formula & space group & case & functional & result & measured \\
\hline
orthorhombic H$_3$NiSc & Cmcm & - & the RPA on the volume (on r2SCAN's orbitals) & V$_0$ (RPA) 7.93 Å³ per atom & - \\
ceria (CeO$_2$) & Fm$\bar{3}$m & (1 1 1) slab & DFT-r2SCAN & IP 6.57 eV & CeO2 (Fm-3m): ionisation energy 7.55 eV (film, (111) face, photoelectron spectroscopy) \\
trigonal C$_3$Nb$_2$Zr & P$\bar{3}$m1 & - & DFT-r2SCAN & ρ$_{calc}$ 7.34 g/cm3; ΔE vs. competing phases 5 meV per atom; atomization energy per atom 7.68 eV atom⁻¹; density of states at the Fermi level 0.27 per eV per atom & - \\
monoclinic AsCrO$_5$Zn & C2/c & - & r2SCAN+U & ρ$_{calc}$ 4.72 g/cm3; ΔE vs. competing phases 53 meV per atom & - \\
quartz-type GaO$_4$P & - & - & DFT-HSE06 & computed minimum direct band gap 6.80 eV & band gap 7.1 eV \\
monoclinic O$_4$RuZn & P2/c & - & DFT-r2SCAN & shear modulus G 62 GPa; modulus of elasticity in tension 164 GPa & - \\
orthorhombic CrN$_4$Zn$_3$ & Pmn2$_1$ & (1 1 0) slab, treated as non-magnetic & DFT-r2SCAN & E$_{surf}$ 1.09 J m-2 & - \\
NbCrGe & P-62m & (20-21) surface & DFT-r2SCAN & E$_{surf}$ 1.93 J m-2 & - \\